With r2SCAN, we obtain for B11 TiAg in P4/nmm, No. 129 a volume of 16.9 Å³ per atom. In experiments on TiAg (P4/mmm), the volume is 17.17 Å³/atom (diffraction).
Calculations on lanthanum aluminum nitride (La4AlN3) in P4/nmm, No. 129 with r2SCAN yield a net magnetic moment of 0.00 μB per atom.
With r2SCAN, we obtain for Sr2Si3O8 in P2_1, No. 4 a bulk modulus of 65 GPa.
Calculations on CdZn2Be2S5 in P21 with r2SCAN+rVV10 yield a formation energy of -1.02 eV per atom.
Calculations on the (110) surface plane of Ac3GeS2 in I4/mmm, No. 139 with r2SCAN yield a work function of 2.59 eV.
Calculations on zinc beryllium nitride (ZnBe2N2) in R-3m, No. 166 with r2SCANh yield a volume of 8.8 Å³ per atom.
Calculations on NiSe2O7 in P2_1, No. 4 with r2SCAN+U+rVV10 yield a bulk modulus of 42 GPa.
With r2SCAN, we obtain for the (111) surface of NiGa2 in I4/mmm (no spin) a work function of 4.58 eV.
Calculations on sodium tungsten oxide (NaWO3) in Pm-3m, No. 221 with r2SCAN yield a bulk modulus of 231 GPa.
With r2SCAN, we obtain for Sc2Pt6B in Fm-3m a formation energy of -1.01 eV per atom.
With r2SCAN+rVV10, we obtain for bismuth arsenate (BiAsO4) in P2_1/m, No. 11 a density of 6.67 g/cm³, an energy above competing phases of 30 meV/atom and a cohesive energy of 4.30 eV/atom. When BiAsO4 (phase not stated) is measured, the density is 7.14 g/cm³.
Calculations on GeMo31O47N in P1, No. 1 with r2SCAN+U yield a calculated band gap of 1.15 eV.
With r2SCAN+rVV10, we obtain for CsHf6O2N7 in C2/m, No. 12 a net magnetic moment of 0.00 μB per atom.
With PBE0, we obtain for RbNa5Ba3O6 in P21/m a net magnetic moment of 0.00 μB per atom.
Calculations on In17NbSb6S36 in Pm, No. 6 with HSEsol yield a largest atomic moment of 1.06 μB and a magnetisation of 0.02 T.
Calculations on lanthanum iridium oxide (LaIrO3) in Pnma, No. 62 with r2SCANh yield a volume of 12.6 Å³ per atom.
With r2SCAN, we obtain for Pb12Ti10NbTcO36 in Fmm2, No. 42 a volume of 13.4 Å³ per atom.
With r2SCAN, we obtain for the (110) surface plane of lanthanum yttrium oxide (La5Y3O12) in I2_13, No. 199 a surface energy of 1.04 J/m².
With PET-MAD, by classical dynamics, we obtain for hexagonal vanadium diboride (temperature: 1600) a mean linear thermal expansion from 300 K to 1600 K in dynamics under a universal potential of 11.7 10⁻⁶/K.
Calculations on barium palladium tin selenide (BaPdSnSe4) in I4/mcm, No. 140 (start: r²SCAN) with G0W0 from r2SCAN yield a least direct gap by G0W0 from r2SCAN of 2.08 eV and an excess of the least direct gap over the band gap by G0W0 from r2SCAN of 0.02 eV.
With an optimally tuned hybrid (PBE-based, with a spin-orbit correction), we obtain for Lu2HfO4Se in R-3m, No. 166 a calculated excess of the least direct gap over the band gap, by the optimally tuned hybrid of 0.00 eV.
With r2SCAN, we obtain for the (211) surface plane of D03 TaW3 a surface energy of 3.67 J/m².
With r2SCAN, we obtain for rubidium titanium molybdenum nitride (Rb2Ti30Mo6N39) in P-31m, No. 162 a density of 5.78 g/cm³, a cohesive energy of 6.31 eV/atom and a states at Fermi level of 0.36 per eV per atom.
Calculations on yttrium hafnium nitride (Y2Hf3N6) in C2/m, No. 12 with r2SCAN yield a bulk modulus of 187 GPa.
Calculations on hafnium platinum boride (Hf10Pt3B17) in P-3m1, No. 164 with r2SCAN yield a formation energy of -0.99 eV per atom.
With HSE06, we obtain for KGaSiTe4 in P4/nbm a calculated band gap of 1.22 eV.
Calculations on uranium germanide (U5Ge3) in I4/mcm, No. 140 with PBEsol yield a calculated band gap of 0.00 eV.
With the tool for HSE06 with many-body dispersion, we obtain for gallium monoxide (GaO) in P6_3/mmc, No. 194 (scheme: MBD-FI, parts: layers) an exfoliation energy in HSE06 without a dispersion term of -0.4 meV/Å².
With r2SCAN+D4, we obtain for the (0001) surface of GaTiTe3Cl in P-3m1 a work function of 6.80 eV.
With r2SCAN, we obtain for the (112) surface plane of barium scandium oxide (Ba4Sc3O8) in I4/mmm, No. 139 a surface energy of 0.69 J/m².
With r2SCAN, we obtain for strontium niobium oxide (SrNb6O16) in Cm, No. 8 a density of 4.99 g/cm³, an energy above competing phases of 14 meV/atom and a cohesive energy of 6.70 eV/atom.
With r2SCAN+rVV10, we obtain for the (10-11) surface of Er2RhSi3 in P63/mmc a work function of 3.94 eV.